* AlGaIn4Sb6 in P3m1, trigonal: PET-MAD-S 1.6 (machine-learned potential) Voigt–Reuss–Hill shear modulus 22.51 GPa, VRH Young's modulus 57.88 GPa, c11 78.23 GPa, c12 31.78 GPa, c13 23.15 GPa, c33 92.03 GPa
* Ag2Sb2S3Te3 in Cm, monoclinic: PBEsol mean atomic volume 27 A^3/atom
* VIrSr2O6 in I4/m, tetragonal: PET-OMat-S (machine-learned potential) mean atomic volume 12 A^3/atom
* NbTaRb2O6 in P4/mmm, tetragonal, at the lattice parameters of K2TaNbO6: HSE06@PBE calculated Eg (direct) 3.858 eV
* InCuLa2 in P4/mmm, tetragonal: MACE-MPA-0 (machine-learned potential) K0 45 GPa
* Ga2InP2As in P3m1, trigonal: PET-OMat-S (machine-learned potential) lowest zone-center optical phonon frequency (negative if imaginary) 50.60 cm^-1
* hafnium(IV) telluride in P-3m1, trigonal, +2% (0001) biaxial strain: r²SCAN+rVV10 mean atomic volume 32 A^3/atom
* SiGe in R-3m, +1.5% biaxial strain in the (0001) plane: LAK hole eff. mass (directional harmonic avg.) 0.157 m_e
* Al5In3Sb8 in P3m1, trigonal: PET-MAD-S 1.6 (machine-learned potential) Voigt–Reuss–Hill shear modulus 24.54 GPa, VRH Young's modulus 62.96 GPa, c11 84.86 GPa, c12 34.11 GPa, c13 24.91 GPa, c33 97.60 GPa
* AgV6O15 in Cm, monoclinic: r2SCAN maximum site-projected spin moment 0.480 μ_B
* Mo2W2ZrHf in Imm2, orthorhombic, external pressure of 9 GPa: r2SCAN DOS within ~0.2 eV of EF 0.438 states/eV per atom
* Ni3Pd3Na2Ge4 in P6/mmm, hexagonal, under uniaxial strain of +1% in the [0001] direction: PET-OMat-S (machine-learned potential) energy relative to the unstrained structure 0.669 meV per atom, uniaxial stress (+ tensile, − compressive) 1.312 GPa
* InGaO3 in R32, rhombohedral: r2SCAN mean atomic volume 11 A^3/atom; vs experiment: InGaO3 (P63/mmc): volume 11.42 Å³/atom (diffraction)
* alpha-GaAsO4 in P3121, +1.5% biaxial strain in the (11-20) plane: PBE0@PBE calculated band gap 5.6 eV
* α-cristobalite silicon(IV) oxide: r2SCAN calculated Eg (direct) 6.345 eV; vs experiment: SiO2 (P42/mnm): optical gap 8.75 eV (single crystal, 290 K, optical absorption threshold)
* GeSi4C5 in I-4m2, tetragonal: PET-OMat-S+D3(BJ) (machine-learned potential) mean atomic volume 11 A^3/atom